Experimentally, KCl (Fm-3m) has a longitudinal speed of sound of 3.92 km/s (298 K), a transverse speed of sound of 2.17 km/s (from the shear modulus and density) and a Debye temperature of 227 K (298 K, calorimetric, room temperature fit). Within DFT-LDA, CsCl-type KCl is found to have a longitudinal sound velocity vl (polycrystalline) of 4.430 km/s, a transverse sound velocity vt of the polycrystalline aggregate of 2.494 km/s and an elastic-constant Debye temperature TD of 286.5 K. H2 Sr1 (Fm-3m) was studied in PET-OMat-S+D3(BJ) (machine-learned potential), where its longitudinal sound velocity vl (polycrystalline) equals 4.935 km/s, its transverse sound velocity vt of the polycrystalline aggregate equals 3.063 km/s and its elastic-constant Debye temperature TD equals 396.6 K.